When AsCl3 (P2_12_12_1) (-3% strain along [001], no Poisson relaxation) is calculated with HSE06@PBE, the theoretical Eg (direct) is 5.247 eV.
We ran r2SCANh on TlSbS2 (R-3m) and found that its theoretical Eg (direct) is 0.689 eV. As measured, TlSbS2 (P-1) has a smallest direct gap of 1.69 eV (300 K, reflectivity).
When CsSbP2O8 (P-3) is calculated with HSE06@PBE, the theoretical Eg (direct) is 5.197 eV.
We ran PBEsol on pyrargyrite Ag3SbS3 (R3c) (-2.4% isotropic strain within the (0001) plane) (remark: doubtful: the gap is so narrow that the bands may be crossed or inverted) and found that its theoretical Eg (direct) is 0.548 eV.
When BaTiO3 (I4/m) (-1% isotropic strain within the (001) plane) is calculated with r2SCAN, the theoretical Eg (direct) is 3.029 eV. Measurements on unstrained BaTiO3 (tetragonal, P4mm) find a smallest direct gap of 3.05 eV (single crystal, 298 K, from k^2 extrapolation, optical absorption edge).
We ran HSE06 on mohite (Cu2SnS3) (uniaxially strained by -2.4% along [010]) and found that its theoretical Eg (direct) is 0.566 eV.
When Sc2GaAlO6 (R3) is calculated with r2SCAN, the theoretical Eg (direct) is 4.916 eV.
We ran HSE06@PBE on CuPt-ordered Ga0.5Al0.5As (uniaxially strained by -4.5% along [0001]) and found that its theoretical Eg (direct) is 1.068 eV.
When ordered Sn0.1Si0.4Ge0.5 (Cm) (+1.2% isotropic strain within the (010) plane) is calculated with PBE, the theoretical Eg (direct) is 0.332 eV.
We ran HSE06@PBE on RbH8AlN4 (P4/n) and found that its theoretical Eg (direct) is 4.739 eV.
We ran PBEsol on Na2H6SeSO10 (P1) and found that its theoretical Eg (direct) is 4.047 eV.
We ran AM05 on trigonal Se (P3_221) and found that its theoretical Eg (direct) is 0.610 eV. When it is measured, the smallest direct gap is 1.95 eV (at an unstated temperature).
When Na2TiMoO6 (R3) (+3% biaxial strain in the (0001) plane) is calculated with HSEsol, the theoretical Eg (direct) is 3.298 eV.
We ran HSE06@PBE on Y2GeSnO7 (Cm) (-1.5% biaxial strain in the (010) plane) and found that its theoretical Eg (direct) is 5.135 eV.
We ran PBE+D3(BJ) on SiO2 (I41/amd) and found that its theoretical Eg (direct) is 6.722 eV. When SiO2 (P42/mnm) is measured, the optical gap is 8.75 eV (single crystal, 290 K, optical absorption threshold).
When Cs2SnAs2 (Ibam) is calculated with HSE06@PBE, the theoretical Eg (direct) is 1.790 eV.